DFT results

Crystal & Symmetry & System & Theory & Remark & Result & experiment \\
\hline
monoclinic ordered Cs0.5K1.5AuBi & Pm & - & PBEsol & - & electron effective mass 0.26 mₑ & - \\
rhombohedral VTa2N3 & R32 & - & HSE12 & - & DOS within ~0.2 eV of EF 0.021 states/eV per atom & - \\
L12 TaRh3 & - & +1.2% uniaxial strain along [001] & r2SCAN & - & DOS within ~0.2 eV of EF 0.492 states/eV per atom; average band velocity magnitude at EF 5.553 10⁵ m/s; strain energy Es 2.122 meV/atom; tension-positive uniaxial stress 3.936 GPa & - \\
Cu3InAl2 & P4/mmm & - & PBEsol & without LO-TO splitting & highest phonon wavenumber at q = 0 (without LO–TO splitting) 299 1/cm & - \\
Ni4TeS3 & Pm & - & rVV10 & - & calculated band-gap energy 0.0 eV & - \\
orthorhombic LaTaN2O & Ima2 & - & r2SCAN & - & calculated minimum vertical band gap 1.863 eV & LaTaN2O (alloy, Imma): band gap 2.0 eV (optical measurement) \\
trigonal YPd2AlGa2 & P-3m1 & - & PBEsol & - & wavenumber of the lowest-lying optical phonon at the Brillouin zone centre (negative if imaginary) 79.71 1/cm; ab-plane electron-phonon resistivity at 300 K 24.72 uOhm cm; phonon-limited resistivity along the c axis at 300 K 38.13 uOhm cm; e-ph coupling constant 0.666; conduction-electron mean free path at 300 K 4.389 nm & - \\
rhombohedral V3InO6 & R3 & - & PBEsol & - & wavenumber of the lowest-lying optical phonon at the Brillouin zone centre (negative if imaginary) 125.7 1/cm & - \\
tetragonal YPdAgGe2 & I-4m2 & - & PBEsol & - & V/N 18 Å³ per atom & - \\
B3 BeS & - & -1% biaxial strain in the (111) plane & DD-RSH-CAM & - & calculated minimum vertical band gap 7.226 eV & - \\
monoclinic AuGeAs2 & C2/m & at 5 GPa & r2SCAN & - & V/N 19 Å³ per atom & - \\
rhombohedral ordered In0.375Ga0.625P & R3m & - & PET-OMAD-S (machine-learned potential) & - & V/N 22 Å³ per atom & - \\
monoclinic CaNi3ZnAl & P2/m & - & HSE12s+SOC & - & DOS within ~0.2 eV of EF 0.382 states/eV per atom & - \\
hexagonal HfPdGa & P-6m2 & - & PBEsol & - & wavenumber of the lowest-lying optical phonon at the Brillouin zone centre (negative if imaginary) 95.34 1/cm & - \\
monoclinic KNa2TlBr2Cl2 & P2/m & - & r2SCAN & - & V/N 29 Å³ per atom & - \\
BaBe2P2 & I4/mmm & - & HSE06 & - & calculated minimum vertical band gap 0.974 eV & - \\